DFT results

* Li3As (Pm-3n): MACE-MPA-0 (machine-learned potential) volume 14.7 Å³ per atom [lab value: Li3As (P63/mmc): volume = 16.27 Å³/atom (diffraction)]
* MnPtRhSn (F-43m, cubic): PBEsol volume 15.5 Å³ per atom
* CaLuS2 (P4/mmm): LDA volume 19.5 Å³ per atom
* CuIn2PSe2 (I-4m2, tetragonal): r2SCAN volume 25.0 Å³ per atom
* HfNbTe6Zr (P3m1, trigonal): LDA volume 26.5 Å³ per atom
* Pb3Se2Te (C2/c, monoclinic): LDA volume 29.6 Å³ per atom
* Ag2ZnSnS4 (Pc): HSE06 volume 23.4 Å³ per atom
* vacancy-ordered double perovskite Cs2TeBr6 (Fm-3m): r2SCAN volume 37.6 Å³ per atom [lab value: volume = 35.71 Å³/atom (diffraction)]
* BaPdSiZn2 (I4mm, tetragonal): SCAN+rVV10 volume 20.2 Å³ per atom
* GaIn6N8Sc (P3m1, trigonal): PET-OMAD-S (machine-learned potential) volume 14.8 Å³ per atom
* Mo2TaZr (Fm-3m, cubic): SCAN+rVV10 volume 17.2 Å³ per atom
* IPZn (Cmcm, orthorhombic): LDA volume 25.8 Å³ per atom